Crystal, Symmetry, Theory, Result, experiment
orthorhombic yttrium orthoaluminate, #26, r²SCAN shifted to the HSE06 gap, na(589 nm) 1.91; refractive index n along [010] at λ = 589 nm 1.88; index of refraction along c at a wavelength of 589 nm 1.89, "YAlO3 (Pnma): refractive index 1.95 (single crystal, at 370 nm, Ce-activated); YAlO3 (perovskite): refractive index 1.94 (emission peak 347 nm)"
GaV2Cl6, C2/m, r²SCAN+U+rVV10 shifted to the HSE06 gap, n at 589 nm along the indicatrix axis 6° from the crystallographic c axis 2.37; index of refraction at 589 nm approximately perpendicular to the bc-plane 2.27; refractive index n along [010] at λ = 589 nm 3.40, -
Tl5SbS4Cl2, Amm2, r²SCAN+rVV10 shifted to the HSE06 gap, na(589 nm) 3.35; refractive index n along [010] at λ = 589 nm 2.75; index of refraction along c at a wavelength of 589 nm 2.59, -
triclinic Ba₃Ga₄O₉, #2, r²SCAN shifted to the HSE06 gap, n at 589 nm along the indicatrix axis 28° from the crystallographic c axis 1.78; index of refraction at 589 nm along a principal axis tilted 38° from b 1.79; principal refractive index at 589 nm (41° from a) 1.80, -
tetragonal tungsten oxytrichloride, #136, r²SCAN+U+rVV10 shifted to the HSE06 gap, refractive index for 589 nm light polarised normal to the c axis 2.48; index of refraction along c at a wavelength of 589 nm 2.60, -
monoclinic Br₆Ge₂LiNa, #15, r²SCAN+rVV10 shifted to the HSE06 gap, n at 589 nm along the indicatrix axis 23° from the crystallographic c axis 2.10; principal refractive index at 589 nm (36° from a) 2.15; refractive index n along [010] at λ = 589 nm 2.17, -
NaWBr6, C2/c, r²SCAN+U+rVV10 shifted to the HSE06 gap, principal refractive index at 589 nm (13° from a) 1.90; n at 589 nm along the indicatrix axis 14° from the crystallographic c axis 2.28; refractive index n along [010] at λ = 589 nm 2.15, -
Bi3SbSe6, P21/m, r²SCAN+rVV10 shifted to the HSE06 gap, "index of refraction along c at a wavelength of 589 nm 4.45; RI (589 nm, ⊥ bc plane) 5.27; refractive index n along [010] at λ = 589 nm 5.43", -
C7H17NO7S, P-1, r²SCAN+rVV10 shifted to the HSE06 gap, principal refractive index at 589 nm (30° from a) 1.59; index of refraction at 589 nm along a principal axis tilted 24° from b 1.60; n at 589 nm along the indicatrix axis 8° from the crystallographic c axis 1.61, -
Ge3N4, P31c, r²SCAN shifted to the HSE06 gap, refractive index for 589 nm light polarised normal to the c axis 2.14; index of refraction along c at a wavelength of 589 nm 2.13, Ge3N4 (Fd-3m): refractive index 2.4 (Brillouin scattering combined with laser ultrasonics)
tetragonal InMoO₆Sr₂, #139, r²SCAN+U shifted to the HSE06 gap, refractive index for 589 nm light polarised normal to the c axis 2.14; index of refraction along c at a wavelength of 589 nm 2.25, -
monoclinic Ca₂K₃O₆Rh, #12, r²SCAN shifted to the HSE06 gap, refractive index n along [010] at λ = 589 nm 0.00; na(589 nm) 1.51; refractive index n for 589 nm light polarised normal to (001) 2.28, -
tetragonal KPPdS₄, #140, r²SCAN+rVV10 shifted to the HSE06 gap, refractive index for 589 nm light polarised normal to the c axis 2.06; index of refraction along c at a wavelength of 589 nm 2.68, -
YFePoO6, P-31c, r²SCAN+U shifted to the HSE06 gap, refractive index for 589 nm light polarised normal to the c axis 2.23; index of refraction along c at a wavelength of 589 nm 2.10, -
monoclinic AcCs₂PuS₄, #10, r²SCAN+rVV10 shifted to the HSE06 gap, refractive index at 589 nm for light polarized nearly perpendicular to the ab plane 2.08; principal refractive index at 589 nm (4° from a) 2.20; refractive index n along [010] at λ = 589 nm 2.24, -
trigonal Cl₇In₃O, #156, r²SCAN+rVV10 shifted to the HSE06 gap, refractive index for 589 nm light polarised normal to the c axis 1.92; index of refraction along c at a wavelength of 589 nm 1.88, -
AcTc2O8I, P-3m1, r²SCAN shifted to the HSE06 gap + SOC, refractive index for 589 nm light polarised normal to the c axis 2.34; index of refraction along c at a wavelength of 589 nm 2.30, -
C2H6N4O4PRb, Fdd2, r²SCAN+rVV10 shifted to the HSE06 gap, na(589 nm) 1.65; refractive index n along [010] at λ = 589 nm 1.69; index of refraction along c at a wavelength of 589 nm 1.58, -
monoclinic H₇K₂Mo, #15, r²SCAN shifted to the HSE06 gap, "refractive index n along [010] at λ = 589 nm 1.96; RI (589 nm, ⊥ bc plane) 1.96; index of refraction along c at a wavelength of 589 nm 2.28", -
rhombohedral thallium tribromide, #148, r²SCAN+rVV10 shifted to the HSE06 gap, refractive index for 589 nm light polarised normal to the c axis 2.46; index of refraction along c at a wavelength of 589 nm 2.50, -
orthorhombic CaMnO₄Si, #63, r²SCAN+U shifted to the HSE06 gap, na(589 nm) 1.75; refractive index n along [010] at λ = 589 nm 1.79; index of refraction along c at a wavelength of 589 nm 1.77, "CaMnO4Si (glaucochroite, Pnma): refractive index 1.685 (at 589 nm, least principal value); CaMnO4Si (glaucochroite, olivine type, Pnma): refractive index 1.685 (at 589 nm, least principal value, synthetic)"
orthorhombic lithium iodate, #33, r²SCAN shifted to the HSE06 gap, na(589 nm) 1.96; refractive index n along [010] at λ = 589 nm 1.96; index of refraction along c at a wavelength of 589 nm 1.75, "LiIO3 (P63): refractive index 1.86 (at 1060 nm, in the basal plane), refractive index 1.75 (single crystal, at 532 nm, along c, 293 K)"
monoclinic InLa₂N₃, #15, r²SCAN shifted to the HSE06 gap, n at 589 nm along the indicatrix axis 43° from the crystallographic c axis 2.79; principal refractive index at 589 nm (47° from a) 2.87; refractive index n along [010] at λ = 589 nm 3.08, -
orthorhombic Mn₂O₅Sr₂, #55, r²SCAN+U shifted to the HSE06 gap, na(589 nm) 2.34; refractive index n along [010] at λ = 589 nm 2.31; index of refraction along c at a wavelength of 589 nm 2.27, -
trigonal AgF₆FeNi, #163, r²SCAN+U shifted to the HSE06 gap, refractive index for 589 nm light polarised normal to the c axis 1.64; index of refraction along c at a wavelength of 589 nm 1.63, -
monoclinic manganese(II) arsenate, #14, r²SCAN+U shifted to the HSE06 gap, refractive index n along [010] at λ = 589 nm 1.81; n at 589 nm along the indicatrix axis 44° from the crystallographic c axis 1.82; principal refractive index at 589 nm (36° from a) 1.84, -
BaHo2NiO5, Immm, r²SCAN+U shifted to the HSE06 gap, na(589 nm) 2.05; refractive index n along [010] at λ = 589 nm 2.04; index of refraction along c at a wavelength of 589 nm 2.08, -
triclinic C₂₈H₃₀MnN₄O₈, #2, r²SCAN+rVV10 shifted to the HSE06 gap, n at 589 nm along the indicatrix axis 51° from the crystallographic c axis 1.53; index of refraction at 589 nm along a principal axis tilted 24° from b 1.80; principal refractive index at 589 nm (28° from a) 1.87, -
ThTeS, Pnma, r²SCAN+rVV10 shifted to the HSE06 gap, na(589 nm) 3.81; refractive index n along [010] at λ = 589 nm 3.89; index of refraction along c at a wavelength of 589 nm 3.68, -
PbPtTeO6, P-31c, r²SCAN shifted to the HSE06 gap, refractive index for 589 nm light polarised normal to the c axis 2.35; index of refraction along c at a wavelength of 589 nm 2.24, -
orthorhombic La₂Se₄Sr, #62, r²SCAN+rVV10 shifted to the HSE06 gap, na(589 nm) 2.76; refractive index n along [010] at λ = 589 nm 2.73; index of refraction along c at a wavelength of 589 nm 2.74, -
monoclinic AcBi₂K₃S₆, #12, r²SCAN+rVV10 shifted to the HSE06 gap, refractive index n for 589 nm light polarised normal to (001) 2.54; refractive index n along [010] at λ = 589 nm 2.77; na(589 nm) 2.78, -